DFT results

## cuprous bromide (CuBr), 2D form, using the CuI cell parameters
PBE results
electron affinity: 3.81 eV

## BaGeCO (P3m1)
PBE results
density of states within about 0.2 eV of the Fermi level: 0.878 states/eV per atom
mean Fermi velocity: 2.307 10⁵ m/s

## tetragonal NbZrC2 (P4/mmm)
PBEsol results
density of states within about 0.2 eV of the Fermi level: 0.310 states/eV per atom

## tetragonal calcium titanium oxide perovskite, -1% isotropic strain within the (001) plane
rigid-ion Morse (force field) results
volume: 11.2 Å³ per atom
lab value: unstrained CaTiO3 (I4/mcm): volume 11.76 Å³/atom (298 K, diffraction)

## monoclinic FeNiO2F2 (Pc)
PBE+U results
volume: 11.1 Å³ per atom

## InGa5Te6, 2D form, in-plane ε_xx = ε_yy = -1.2%
PBEsol results
mean electron effective mass: 0.38 electron masses

## GeSb2S4, 2D form
HSEsol results
remark: doubtful
electron affinity: 5.02 eV

## monoclinic In6PAs4Sb (Pm)
PET-OMAD-S+D3(BJ) (machine-learned potential) results
shear modulus (Hill average): 23.88 GPa
Young's modulus (Hill average): 62.88 GPa
Poisson's ratio (Hill average): 0.317
Vickers hardness (empirical estimate): 3.606 GPa
longitudinal speed of sound in a polycrystal: 3.959 km/s
transverse speed of sound in a polycrystal: 2.051 km/s